With rev-vdW-DF2, we obtain for HfPtS4 in P2/m a formation energy of -1.09 eV per atom.
Calculations on Al2AsIn6P7 in P3m1, trigonal with PBEsol+D3(BJ) (remark: doubtful: it includes the strain energy of another functional's geometry) yield a formation energy of -0.21 eV per atom.
With DFT (LDA), we obtain for Ag2In2Sn in Cm, monoclinic (remark: doubtful: it includes the strain energy of another functional's geometry) a formation energy of 0.05 eV per atom.
Calculations on Mo2ReS8Ta in Pmm2, orthorhombic (biaxially strained by +1% in the (010) plane) with PET-MAD-S 1.6+D3(BJ) (machine-learned potential) yield a volume of 18.3 Å³ per atom.
Calculations on a sheet of MoS3SeW with PET-OMat-S (machine-learned potential) yield a formation energy of -0.80 eV per atom.
Calculations on O2Ti-II (uniaxial strain ∥ [001]: -1.5%) with DFT-PBEsol yield a computed smallest direct gap of 2.767 eV. As measured, unstrained O2Ti (anatase, I41/amd) has a smallest direct gap of 3.98 eV (experiment quoted from earlier work).
With DFT-r2SCAN, we obtain for Rb3K2Mn3O6 in I-42d a largest spin moment on one atom of 4.290 μB.
With DFT-PBEsol, we obtain for a sheet of S4TaW a work function of 5.84 eV.
With DFT-PBE, we obtain for AlIn2O6Sc in R3, rhombohedral a volume of 11.6 Å³ per atom.
Calculations on La2LuO6Y in P3m1, trigonal (biaxially strained by -2% in the (0001) plane) with DFT-PBE yield an energy relative to the unstrained cell of 9.023 meV/atom and a mean in-plane stress, positive in tension of -4.950 GPa.
With DFT (LDA), we obtain for BeBrCl in Ima2 (-1% uniaxial strain along [001]) an electron effective mass of 0.33 electron masses.
With DFT-PBEsol, we obtain for InGa2As2Sb in I-4m2 a lowest optical phonon at the zone centre (negative if imaginary) of 52.31 cm⁻¹.
Calculations on WNbCrN3 in Imm2 with SevenNet-0 (machine-learned potential) yield a volume of 10.3 Å³ per atom.
With AM05, we obtain for zinc-blende GaN in F-43m a volume of 11.5 Å³ per atom. In the lab, GaN (P63mc) shows a volume of 11.52 Å³/atom (diffraction).
With SCAN, we obtain for a sheet of MoS4W (ε = +1.5% along the shortest lattice translation, zero transverse strain) an electron affinity of 4.44 eV.
With PBE+D3(BJ), we obtain for Cu2InAlS4 in I-4 (+2% biaxial strain in the (001) plane, other dimensions held) an energy relative to the unstrained cell of 8.390 meV/atom and a mean in-plane stress, positive in tension of 3.069 GPa.
With PW91, we obtain for HfO8TiZr2 in C222, orthorhombic (biaxially strained by +3.6% in the (001) plane) an energy relative to the unstrained cell of 18.81 meV/atom and a mean in-plane stress, positive in tension of 6.079 GPa.
Calculations on RhRu2 in Cmcm, orthorhombic (biaxially strained by -2% in the (100) plane) with rSCAN yield a density of states within about 0.2 eV of the Fermi level of 0.799 states/eV per atom.
With DFT-PBEsol, we obtain for La2RuAlO6 in I4/m (+1.5% biaxial strain in the (001) plane, other dimensions held) a mean distance to the nearest neighbour of 2.031 Å, a shortest distance from Ru to its first shell of neighbours of 2.017 Å and a longest distance from Ru to its first shell of neighbours of 2.054 Å.
Calculations on La2O3 in Pbcn, orthorhombic with DFT (LDA) yield a volume of 16.6 Å³ per atom. As measured, La2O3 (Ia-3) has a volume of 18.62 Å³/atom (diffraction).
With DFT-PBEsol, we obtain for Hf2N5Nb2Zr in Immm, orthorhombic a formation energy of -1.68 eV per atom.
With DFT-PBEsol, we obtain for Ge2Ni5Ru3Si2 in P3m1, trigonal (biaxially strained by +1.6% in the (0001) plane) a strain normal to the (0001) plane of -1.367 %.
Calculations on bcc Nb with GFN1-xTB (tight binding) yield a volume of 19.1 Å³ per atom. In the lab, it shows a volume of 18.56 Å³/atom (diffraction).
With PBE+D3(BJ), we obtain for NbS2Se2Ta in P3m1, trigonal a volume of 20.0 Å³ per atom.
With DFT (LDA), we obtain for AlLa2MnO6 in P4/mmm, tetragonal a density of states at the Fermi level of 0.312 states/eV per atom, a spin polarisation near the Fermi level of -63.61 % and a largest spin moment on one atom of 1.986 μB.
Calculations on FeTe2Zr6 in P-62m, hexagonal (biaxially strained by +3% in the (0001) plane, cell otherwise fixed) with DFT-PBEsol yield a density of states within about 0.2 eV of the Fermi level of 0.778 states/eV per atom.
Calculations on Ga2Pb in Fd-3m (on the lattice of Au2Pb) with DFT-PBE yield a density of states within about 0.2 eV of the Fermi level of 0.436 states/eV per atom.
With DFT-PBEsol, we obtain for Mo2W in Fmmm, orthorhombic a volume of 15.5 Å³ per atom.
Calculations on zinc-blende AlSb (uniaxial strain ∥ [111]: -3%) with PET-MAD-S 1.6 (machine-learned potential) yield a volume of 29.1 Å³ per atom. In the lab, unstrained AlSb (F-43m) shows a volume of 28.86 Å³/atom (diffraction).
With DFT-PBE, we obtain for PdNi in R-3m (-0.5% uniaxial strain along [11-20]) a lattice constant a of 2.698 Å, a lattice constant c of 12.72 Å, a density of 10.30 g/cm³, a mean distance to the nearest neighbour of 2.629 Å, a shortest distance from Pd to its first shell of neighbours of 2.629 Å and a longest distance from Pd to its first shell of neighbours of 2.698 Å.
Calculations on CaCu3Zn2 in Cmmm, orthorhombic with PET-MAD-S 1.6 (machine-learned potential) yield a formation energy of -0.23 eV per atom.
With r²SCAN+rVV10, we obtain for MnPt3 in Pm-3m, cubic (keeping the MnCo3 lattice) a magnetic moment of 0.99 μB per atom. In the lab, unstrained MnPt3 (Cu3Au type, Pm-3m) shows a saturation moment per atom of 1.01 μB (0 K, ordered state).